DFT results

Q: What does DFT-PBE give for MoAg (Cmmm)?
A: The volume is 16.4 A^3/atom.

Task: estimate the PET-OMat-S+D3(BJ) (machine-learned potential) result for potassium bifluoride (KHF<sub>2</sub>) (I4/mcm, No. 140) (+1.5% axial strain in the [100] direction).
Answer: volume 13.7 A^3/atom
Measurements on unstrained KHF2 (I4/mcm) find a volume of 13.68 Å³/atom (diffraction).

Task: estimate the DFT-r2SCAN result for Li<sub>7</sub>Pb<sub>2</sub> (Cmmm, No. 65) (-0.75% axial strain in the [100] direction).
Answer: volume 18.4 A^3/atom
In experiments on unstrained Li7Pb2 (P-3m1), the volume is 18.66 Å³/atom (diffraction).

Q: What does DFT-PBEsol give for MnFeCoNi (Pmm2, No. 25) (-0.8% axial strain in the [100] direction)?
A: The volume is 10.5 A^3/atom.

Task: estimate the DFT-PBEsol result for Ti<sub>3</sub>Ta<sub>5</sub>C<sub>4</sub> (P3m1, No. 156).
Answer: volume 13.1 A^3/atom

Q: What does DFT-r2SCAN give for Nb3WO8 (Cmmm)?
A: The volume is 11.6 A^3/atom.

Q: What does DFT (LDA) give for KRbCd<sub>2</sub>O<sub>3</sub> (R-3m, No. 166) (under 2 GPa)?
A: The volume is 22.0 A^3/atom.

Task: estimate the SevenNet-l3i5 (machine-learned potential) result for YLu<sub>2</sub>AlN<sub>4</sub> (R3m, No. 160).
Answer: volume 12.5 A^3/atom